* LiAsSe2 (C2/m), (110) slab, film 5.4 angstroms in thickness: DFT-PBE theoretical E_g^dir 0.426 eV; vs measured: bulk LiAsSe2 (Cc): band gap 1.11 eV (powder)
* Nb3S4 (P63/m): DFT-PBEsol V/N 19 Å³/atom
* WMo3S8 (P1), Sc substituting for Mo (site 2 of 3), 1 in 12: r2SCAN+D3(BJ)-ATM theoretical width of the largest electronic gap close to E_F 0.345 eV, theoretical HOMO-LUMO gap 0.000 eV
* Si5CGe4 (R3m), (11-20) slab, film 3.8 angstroms in thickness: DFT-PBEsol nearest-neighbor distance averaged over all atoms 2.200 Å, vertical distance between the film's topmost and bottommost nuclei 2.746 Å, smallest interatomic separation 1.827 Å
* Ba2LaNbO6 (C2/m), (010) slab, film 6.1 angstroms in thickness: DFT-PBEsol theoretical energy gap 2.4 eV
* MgSc4CdAl2 (R-3m), Li incorporated on the Mg sublattice (Li_Mg), substitution level 1/4: DFT (LDA) density of states within about 0.4 eV of the Fermi energy 0.714 states/eV per atom
* AuSn4, slab model of the (001) surface, about 10 Å thick, with gallium in place of the outermost tin: DFT-PBE nearest-neighbor distance averaged over all atoms 2.711 Å, geometric thickness (center to center of the outermost atoms) 7.766 Å, shortest interatomic distance between a substituted site and the remainder of the film 2.579 Å
* 1T-VTe2 (P-3m1): MACE-MPA-0 (machine-learned potential) (remark: doubtful: it includes the strain energy of another functional's geometry) E_f -0.3 eV per atom
* TaMoO4 (P21/c), (001) slab, film 9.9 angstroms in thickness: DFT-PBEsol (remark: doubtful: the cells may differ in a second way, such as a distortion that only some of them made, so their differences needn't come from the stated change) density of states within about 0.2 eV of the Fermi energy 0.207 states/eV per atom
* Au4SnBi (R3), Pb incorporated on the Bi sublattice (Pb_Bi), substitution level 1/4: DFT-PBEsol density of states within about 0.4 eV of the Fermi energy 0.336 states/eV per atom
* LiCu3 (I4/mmm), (100) slab, film 3.6 angstroms in thickness: DFT-PBE nearest-neighbor distance averaged over all atoms 2.450 Å, vertical distance between the film's topmost and bottommost nuclei 2.843 Å, smallest interatomic separation 2.390 Å
* SiO2 (C2), neutral Si vacancy (site 2 of 3), 24-atom cell: PBE+D3 total magnetic moment per cell 4 Bohr magnetons, maximum local spin moment 0.649 Bohr magnetons
* Zr2Rh (I4/mcm), (101) surface, 4.2 Å film: DFT-PBEsol density of states within about 0.2 eV of the Fermi energy 1.241 states/eV per atom
* InGaS3 (C2/m): HSE06@PBE theoretical E_g^dir 1.798 eV; vs measured: InGaS3 (P61): band gap 2.73 eV (imaging spectroscopic ellipsometry)
* InGaAsSb (R3m), (11-20) slab, film 4.4 angstroms in thickness: DFT-PBE CBM depth below vacuum 3.8 eV
* tetragonal scheelite KO4I, (001) slab, film 13.0 angstroms in thickness: DFT-PBEsol VBM depth below vacuum 7.8 eV
* LuNi4P2 (P42/mnm), (001) slab, film 8.9 angstroms in thickness: DFT-PBEsol surface formation energy 2.1 J/m²
* AgInI4 (P2/m): PBE+D3(BJ) mean interlayer distance 6.711 Å
* Cu2HfP2 (P-3m1): DFT-PBE density of states within about 0.2 eV of the Fermi energy 0.124 states/eV per atom
* In5As3Sb2 (R3m): DFT-PBEsol lattice parameter along the a axis 4.432 Å, c-axis lattice parameter 54.27 Å
* monoclinic KO3Cl, (010) slab, film 8.4 angstroms in thickness: BLYP CBM depth below vacuum 1.3 eV
* GeSiO4 (C2221), (110) slab, film 15.0 angstroms in thickness: DFT-PBEsol CBM depth below vacuum 4.1 eV
* SnSSe (C2/m): DFT-HSE06 theoretical energy gap 1.4 eV; vs measured: SnSSe (alloy, P-3m1): band gap 1.59 eV (nanostructure, diffuse reflectance)
* In2PSb (P3m1), (11-20) slab, film 8.9 angstroms in thickness: HSE06+D3(BJ) theoretical energy gap 1.7 eV
* MgSiAs2, slab model of the (11-20) surface, thickness ≈ 10 Å, indices referred to the ordered cell: DFT-PBEsol theoretical E_g^dir 0.416 eV
* orthorhombic FeS2, Bi incorporated on the S sublattice (Bi_S), biaxial ε_∥ = +2% on (001), doping level 1/16: DFT-PBE lattice parameter along the a axis 4.525 Å, unit-cell parameter b 5.519 Å, c-axis lattice parameter 3.416 Å, mean distance between the dopant and its 4 nearest neighbours 2.491 Å, ΔV_atom/V_atom 1.727 %
* K2NaNb3O9 (P3m1): DFT-PBE E_f -2.6 eV per atom
* Ti2CoAuGe2 (Pmn21): MACE-MPA-0 (machine-learned potential) V/N 15 Å³/atom
* MgCdSe2 (P3m1), (11-20) slab, film 8.5 angstroms in thickness: PET-OMAD-S (machine-learned potential) surface formation energy 0.4 J/m²
* In2SeS (P-3m1), nanosheet, 2 layers thick: PBE+D3(BJ) CBM depth below vacuum 4.5 eV
* fcc Cu, (001) slab, film 5.4 angstroms in thickness: DFT-r2SCAN (remark: doubtful) density of states within about 0.2 eV of the Fermi energy 0.345 states/eV per atom
* LaRu2Si2 (I4/mmm), Au substituting for Ru, 1 in 10: PET-OMAD-S (machine-learned potential) substitution energy 0.3 eV